Computed values

With LDA, we obtain for KSbSTe (Pmm2) (remark: doubtful: it includes the strain energy of another functional's geometry) a formation energy per atom of -0.40 eV per atom.
When GaAs (F-43m) is measured, the formation enthalpy is -71 kJ/mol (298 K). With PET-MAD-S 1.6+D3(BJ) (machine-learned potential), we obtain for WZ GaAs a formation energy per atom of -0.43 eV per atom.
With RPBE, we obtain for Ge₂Sc₂Te₅ (P-3m1) (remark: doubtful: it includes the strain energy of another functional's geometry) a formation energy per atom of -0.63 eV per atom.
Calculations on BaSrHf₂O₆ (Fm-3m) with LDA yield a bulk modulus B0 of 188 GPa.
With PBEsol, we obtain for CdHgSe2 (Pmn21) a mean atomic volume of 28.7 Å³/atom.
Calculations on YTaO4 (P-4m2) with r2SCAN+D3(BJ) (remark: doubtful) yield a hole conductivity effective mass (directional harmonic mean) of 1.373 m₀.
Calculations on CaIn (Pm-3m) with PBE yield an average band velocity magnitude at EF of 8.835 10⁵ m/s, a VRH shear modulus G of 20.48 GPa, a Young's modulus (Voigt–Reuss–Hill average) of 50.92 GPa, an elastic constant C11 of 46.25 GPa, an elastic constant C12 of 26.40 GPa and an elastic constant C44 of 33.13 GPa.
With PBE+U, we obtain for Ba3RuMn2O9 (Cm) a unit-cell parameter a of 10.20 Å, a cell length b of 5.745 Å, a lattice parameter c of 8.006 Å and a β (conventional cell) of 115.3 deg.
Calculations on a sheet of GeSb₂SeTe₃ (uniaxial strain εxx = -0.5%, x ∥ shortest lattice vector) with LDA (remark: doubtful: the gap is so narrow that the bands may be inverted) yield a me* of 0.10 m₀.
Calculations on C₂Si₃ (Imm2) with LAK yield a calculated bandgap of 0.00 eV.
With MACE-MPA-0 (machine-learned potential), we obtain for ZrHf₃O₈ (C222) a softest optical mode frequency at q = 0 (negative if unstable) of 99.94 1/cm.
Calculations on K₄InTaCl₁₂ (R-3m) with HSE06 yield a calculated bandgap of 2.84 eV.
With PBEsol, we obtain for K₂CuSb (Cmcm) a calculated direct band gap of 1.226 eV.
Calculations on BaGe (Cmcm) with PBE+SOC yield a calculated bandgap of 0.00 eV.
With PBE, we obtain for CoPd (P3m1) (-1% biaxial strain in the (11-20) plane) a mean atomic volume of 13.2 Å³/atom.
Experiment gives Li2Sn5 (P4/mbm) a volume of 23.56 Å³/atom (diffraction). With r2SCAN, we obtain for Li₂Sn₅ (P4/mbm) a mean atomic volume of 23.4 Å³/atom.